crystal; symmetry; case; theory; remark; result; measured
Cd4Mg2Se3Te3; Cm, monoclinic; -; DFT (r2SCAN); -; "length of lattice vector a 16.49 Å; unit-cell edge length b 4.459 Å; lattice parameter c 10.59 Å"; -
Al2TiLa3O9; Cmmm, orthorhombic; -; DFT (r2SCAN); -; "length of lattice vector a 5.409 Å; unit-cell edge length b 16.27 Å; lattice parameter c 3.867 Å"; -
CuRbO2; Cmcm, orthorhombic; -; hybrid DFT (HSE06); -; "length of lattice vector a 4.886 Å; unit-cell edge length b 11.94 Å; lattice parameter c 5.394 Å; density 3.822 g/cm3; average nearest-neighbor distance 2.062 Å; minimum nearest-neighbour distance 1.812 Å"; a = 4.78, b = 12.02, c = 5.43 Å (diffraction, on the paper's own axes)
Au6La5Sr; C2/m, monoclinic; Pt substitutional on Au (PtAu) (next to 6 Au, 6 La and 2 Sr), substitution level 1/18; DFT (r2SCAN); -; "length of lattice vector a 5.343 Å; unit-cell edge length b 16.04 Å; lattice parameter c 7.514 Å; mean distance between the dopant and its 14 nearest neighbours 3.496 Å; relative change in mean atomic volume -0.501 %"; -
ordered Cd0.5Zn0.5In2O4; R3m, rhombohedral; -; DFT (r2SCAN); -; "length of lattice vector a 6.459 Å; lattice parameter c 15.42 Å"; -
TlPd2Se3; P-3m1, trigonal; Al substitutional on Tl (AlTl), with 16.7% aluminum; DFT (r2SCAN); -; "length of lattice vector a 7.480 Å; lattice parameter c 5.541 Å; mean distance between the dopant and its 6 nearest neighbours 2.753 Å; relative change in mean atomic volume -5.568 %"; -
Cu3Pd13; Amm2, orthorhombic; Pt substitutional on Pd (PtPd) (site 3 of 7), substitution level 1/26; DFT (r2SCAN); -; "length of lattice vector a 7.699 Å; unit-cell edge length b 7.721 Å; lattice parameter c 7.731 Å; mean distance between the dopant and its 12 nearest neighbours 2.723 Å; relative change in mean atomic volume 0.072 %"; -
TaNbC; P3m1; -; DFT (r2SCAN); -; "length of lattice vector a 3.123 Å; lattice parameter c 4.964 Å"; -
In2ZnY; P4/mmm, tetragonal; La substitutional on Y (LaY), substitution level 1/8; DFT (r2SCAN); -; "length of lattice vector a 4.489 Å; lattice parameter c 4.517 Å; mean distance between the dopant and its 12 nearest neighbours 3.238 Å; relative change in mean atomic volume 1.618 %"; -
Th2NBiO; I-4m2, tetragonal; -; DFT (r2SCAN); -; "length of lattice vector a 4.084 Å; lattice parameter c 13.03 Å"; -
AlSb (aluminum antimonide); P42/mnm, tetragonal; -; hybrid DFT (HSE06); -; "length of lattice vector a 7.521 Å; lattice parameter c 4.373 Å; density 3.994 g/cm3; average nearest-neighbor distance 2.659 Å; mean nearest-neighbour (NN) distance of aluminum for a coordination number of 4 2.676 Å"; AlSb (cubic, F-43m): density = 4.26 g/cm³ (298 K)
CuAlSe2 (copper aluminum diselenide); P42/m, tetragonal; -; hybrid DFT (HSE06); -; "length of lattice vector a 6.103 Å; lattice parameter c 6.180 Å"; -
V2SiO5; I41/amd; -; DFT (r2SCAN); -; "length of lattice vector a 5.363 Å; lattice parameter c 12.42 Å"; -
ordered BiSeCl0.5I0.5; P3m1, trigonal; S substitutional on I (SI), substitution level 1/4; r²SCAN+D3(BJ); -; "length of lattice vector a 4.122 Å; lattice parameter c 12.92 Å; mean distance between the dopant and its 3 nearest neighbours 2.766 Å; relative change in mean atomic volume -1.714 %"; -
BaLaTe2; R3m; Eu substituting for Ba, 1 in 7; DFT (PBEsol); -; "length of lattice vector a 4.520 Å; lattice parameter c 24.52 Å; mean distance between the dopant and its 6 nearest neighbours 3.324 Å; relative change in mean atomic volume -1.353 %"; -
Mg2Mo3O8; P63mc; Sr substituting for Mg (4-fold site), 1 in 4; DFT (r2SCAN); doubtful: this method may have relaxed the cell to another structure than the given one; "length of lattice vector a 5.801 Å; lattice parameter c 10.57 Å; mean distance between the dopant and its 4 nearest neighbours 2.221 Å; relative change in mean atomic volume 3.949 %"; -
InCuMg4; C2/c, monoclinic; -; DFT (r2SCAN); -; "length of lattice vector a 8.003 Å; unit-cell edge length b 12.46 Å; lattice parameter c 5.262 Å"; -
Cu2NiCo; R3m, rhombohedral; -; DFT (PBEsol); -; "length of lattice vector a 2.477 Å; lattice parameter c 24.48 Å"; -
Rb2Si2Se5; C2/c; Br substituting for Se (site 2 of 6), 1 in 20; DFT (PBEsol); -; "length of lattice vector a 15.59 Å; unit-cell edge length b 16.52 Å; lattice parameter c 9.350 Å; mean distance between the dopant and its 2 nearest neighbours 2.737 Å; relative change in mean atomic volume 0.863 %"; -
Pb3Li8; C2/m, monoclinic; -; DFT (r2SCAN); -; "length of lattice vector a 8.222 Å; unit-cell edge length b 4.737 Å; lattice parameter c 11.02 Å"; -
Zn2ZrY; P4/mmm, tetragonal; -; DFT (r2SCAN); -; "length of lattice vector a 3.428 Å; lattice parameter c 6.910 Å; density 6.358 g/cm3; average nearest-neighbor distance 2.932 Å; minimum nearest-neighbour distance 2.884 Å"; -
VTi5C3N3; Pm, monoclinic; -; DFT (r2SCAN); -; "length of lattice vector a 4.247 Å; unit-cell edge length b 4.244 Å; lattice parameter c 6.745 Å"; -
FeTaAs; Pnma, orthorhombic; vanadium substitutional on Ta, substitution level 1/8; DFT (r2SCAN); -; "length of lattice vector a 6.230 Å; unit-cell edge length b 3.715 Å; lattice parameter c 7.014 Å; mean distance between the dopant and its 11 nearest neighbours 2.740 Å; relative change in mean atomic volume -0.986 %"; -
cinnabar-type HgSe; P3221; Pt substituting for Hg, 1 in 12; r²SCAN+rVV10; -; "length of lattice vector a 4.226 Å; lattice parameter c 9.839 Å; mean distance between the dopant and its 2 nearest neighbours 2.468 Å; relative change in mean atomic volume -3.339 %"; -